{"compound": "InGa3Se2S2", "space_group": "P3m1", "method": "PBE+D3(BJ)", "elastic constant C13 [GPa]": 10.52, "elastic constant C33 [GPa]": 38.00, "elastic constant C44 [GPa]": 9.36, "Poisson's ratio (Hill average)": 0.251}
{"compound": "InAlSb2", "space_group": "#115", "system": "+4.5% shear deformation between [001] and [110]", "method": "DFT-PBE", "remark": "without LO-TO splitting", "top optical phonon [cm-1]": 303}
{"compound": "CdSnMgO3", "space_group": "#25", "system": "12 GPa", "method": "DFT-r2SCAN", "hole mass (harmonic mean over directions) [m_e]": 1.048}
{"compound": "Na3BrI2", "space_group": "P4/mmm", "method": "DFT-PBEsol", "mean electron mass [m_e]": 0.26}
{"compound": "ZnIn2HfO6", "space_group": "#148", "method": "DFT-PBE", "density [g/cm³]": 7.305, "mean distance to the nearest neighbour [Å]": 2.111, "lattice constant a [Å]": 5.498, "lattice constant c [Å]": 14.83, "mean distance from the Hf site to its 6 nearest neighbours [Å]": 2.102}
{"compound": "TiMoCN", "space_group": "#156", "system": "-1% uniaxial deformation along [1-100]", "method": "AM05", "density of states within about 0.2 eV of the Fermi level [states/eV per atom]": 0.360, "energy relative to the unstrained cell [meV/atom]": 1.544, "uniaxial stress, positive in tension [GPa]": -4.980}
{"compound": "MnCoNi6", "space_group": "#123", "system": "-1.5% uniaxial deformation along [001]", "method": "MEAM (force field)", "energy relative to the unstrained cell [meV/atom]": 1.083, "uniaxial stress, positive in tension [GPa]": -2.078}
{"compound": "MgCdTe2", "space_group": "#156", "method": "r²SCAN0", "calculated smallest direct gap [eV]": 3.149}
{"compound": "GaN", "system": "+1.5% (0001) biaxial strain", "measured": "unstrained GaN (wurtzite, P63mc): band gap = 3.5 eV", "method": "DFT-PBEsol", "calculated smallest direct gap [eV]": 1.736}
{"compound": "Ba3ZrNb2O9", "space_group": "Cmmm", "method": "SevenNet-0 (machine-learned potential)", "energy of formation [eV/atom]": -2.94}
{"compound": "Pb2ZrNbO6", "space_group": "#123", "method": "DFT (LDA)", "volume [Å³/atom]": 13.4}
{"compound": "Pb4SnSe4Te", "space_group": "R3m", "method": "rev-vdW-DF2", "volume [Å³/atom]": 29.9}
{"compound": "Sr2FeVO6", "space_group": "#123", "system": "16 GPa", "method": "DFT-PBE", "density of states within about 0.2 eV of the Fermi level [states/eV per atom]": 0.242, "spin polarisation near the Fermi level [%]": -39.91, "largest spin moment on one atom [μB]": 2.490}
{"compound": "SiGe", "space_group": "R-3m", "system": "+1.5% biaxial strain in the (0001) plane", "method": "GFN1-xTB (tight binding)", "energy relative to the unstrained cell [meV/atom]": 4.967, "mean in-plane stress, positive in tension [GPa]": 2.236}
{"compound": "Al8Te2Se3S3", "space_group": "#156", "system": "fixed Ga8Te2Se3S3 cell", "method": "PBE+D3(BJ)", "remark": "without LO-TO splitting", "top optical phonon [cm-1]": 461}
{"compound": "BaWO4", "space_group": "I41/amd", "method": "HSE06@PBE", "calculated band gap [eV]": 6.25}
{"compound": "GaP", "space_group": "R-3m", "system": "-2.4% biaxial strain in the (10-10) plane", "measured": "GaP (F-43m): electron mass = 0.25 m_e (n-type, cyclotron mass, B along [100], pulsed-field cyclotron resonance)", "method": "DFT-PBE", "remark": "doubtful", "mean electron mass [m_e]": 0.26}
{"compound": "Ca3GeP", "space_group": "#221", "method": "SevenNet-0 (machine-learned potential)", "bulk modulus [GPa]": 41}
{"compound": "PbSnC2", "space_group": "#115", "method": "optB88-vdW", "remark": "without LO-TO splitting", "top optical phonon [cm-1]": 561}
{"compound": "GdRu2", "space_group": "Fd-3m", "method": "DFT-PBEsol", "remark": "not the ground state", "volume [Å³/atom]": 17.4}
{"compound": "LiBiTe2", "space_group": "#166", "method": "PW91", "mean electron mass [m_e]": 0.16}
{"compound": "Mg3CdS4", "space_group": "#215", "system": "-4.5% (111) biaxial strain", "method": "GW (G0W0@PBEsol)", "calculated band gap [eV]": 3.94}
{"compound": "Al2InGaO6", "space_group": "#164", "system": "+1.5% uniaxial deformation along [0001]", "method": "DFT (LDA)", "mean electron mass [m_e]": 0.29}
{"compound": "D022 TaAl3", "measured": "volume = 15.75 Å³/atom (293 K, diffraction)", "method": "DFT-PBE", "volume [Å³/atom]": 16.0}
{"compound": "HfTaSe4", "system": "isolated sheet, in-plane uniaxial ε = -1%, ⊥ shortest lattice translation", "method": "DFT-PBE", "density of states within about 0.2 eV of the Fermi level [states/eV per atom]": 0.368, "energy relative to the unstrained cell [meV/atom]": 0.896, "uniaxial stress, positive in tension [N/m]": -0.745}
{"compound": "AuCu3O8", "space_group": "#38", "method": "PBEsol+D3(BJ)", "density of states within about 0.4 eV of the Fermi level [states/eV per atom]": 0.524}
{"compound": "AuIn2Sb2", "space_group": "P-1", "system": "+0.75% biaxial strain in the (001) plane", "method": "PET-OMAD-S (machine-learned potential)", "volume [Å³/atom]": 24.8}
{"compound": "CdZnAsCl", "space_group": "#156", "method": "optB88-vdW", "lowest optical phonon at the zone centre (negative if imaginary) [cm⁻¹]": 56.05}
{"compound": "Ru3IrCo3", "space_group": "#156", "system": "-3% uniaxial deformation along [0001]", "method": "DFT-PBE", "volume [Å³/atom]": 12.6}
{"compound": "CdHgBe2S4", "space_group": "#156", "system": "-0.75% uniaxial deformation along [0001]", "method": "PET-OMat-S (machine-learned potential)", "volume [Å³/atom]": 20.1}
{"compound": "Ga3SbS4", "space_group": "#139", "system": "-4.5% biaxial (001) strain at constant perpendicular cell length", "method": "DFT-PBE", "energy relative to the unstrained cell [meV/atom]": 47.07, "mean in-plane stress, positive in tension [GPa]": -9.234}
{"compound": "Mn2SSe", "space_group": "#187", "system": "-2% uniaxial deformation along [1-100]", "method": "SevenNet-l3i5 (machine-learned potential)", "remark": "doubtful: it relaxed to a cell whose proportions differ from the given one's by over 8%", "energy relative to the unstrained cell [meV/atom]": 2.135, "uniaxial stress, positive in tension [GPa]": -1.855}